Simulation summary

mBEEF predicts that SrZnCdF6 [P312] (+2% biaxial strain in the (0001) plane) has a V/N of 16 A^3/atom. hybrid DFT (HSE06) predicts that Cs2MnCl5Br [No. 107] has a magnetization M of 0.3 Bohr magnetons per atom. Experiment gives unstrained Cu3AsS4 (I-42m) a band gap of 1.2 eV. hybrid DFT (HSE06) predicts that Cu3AsS4 [No. 121] (+3% strain along [100], no Poisson relaxation) (remark: doubtful) has a computed bandgap energy of 1.1 eV. vdW-DF3-opt2 gives Cs3Au2Br [No. 71] (at a pressure of 1 GPa) a lowest Γ-point phonon frequency excluding acoustic modes (imaginary reported as negative) of 18.56 cm⁻¹. PET-OMat-S (machine-learned potential) gives RhPdAs [No. 216] a bulk modulus of 149 GPa. HISS gives AgZn2InSe4 [No. 121] (constrained to the AgZn2InS4 lattice) a computed bandgap energy of 2.4 eV. DFT (r2SCAN) predicts that TiHfNi [No. 69] (constrained to the TiTaNi lattice) has an electron-phonon coupling parameter of 0.477 and an electron MFP at 300 K of 2.625 nm. rev-vdW-DF2 predicts that Mg3Sc [No. 194] (remark: doubtful: the cell isn't fully relaxed) has a computed bandgap energy of 0.0 eV. DFT (r2SCAN) gives K3Sc3Se2STe3 [No. 8] a hole effective mass (harmonic mean over directions) of 0.367 m₀, a highest zone-center phonon frequency of the computed cell of 273.0 cm⁻¹ and a mixing energy relative to KScSeTe and KScSTe in the R3m structure of 0.741 meV atom⁻¹. Experiment gives ScCo2Sn (Fm-3m) at ambient pressure an ordered moment of 0.55 μB (for Co, magnetization at 5 K). DFT (PBEsol) predicts that L21 ScCo2Sn (at a pressure of 15 GPa) has a density of states within about 0.2 eV of the Fermi energy of 0.389 states/eV per atom, a mean Fermi velocity ⟨vF⟩ of 3.884 10⁵ m/s, an electron spin polarization in an energy window around EF of 66.42 % and a highest spin moment of any atom of 0.588 Bohr magnetons. DFT (PBEsol) predicts that ordered Ba0.5Ca0.5CuAg [No. 164] has a density of states within about 0.2 eV of the Fermi energy of 0.353 states/eV per atom, an orientationally averaged unscreened plasma frequency of 4.174 eV, a bare in-plane plasma frequency ωp,ab of 4.620 eV, a ρ0λ averaged over transport directions of 20.02 10⁻¹⁶ Ω m² and a (ρλ)_ab of 16.78 10⁻¹⁶ Ω m². DFT (r2SCAN) predicts that ordered Hg0.6Mg0.4Se [No. 160] has a V/N of 28 A^3/atom.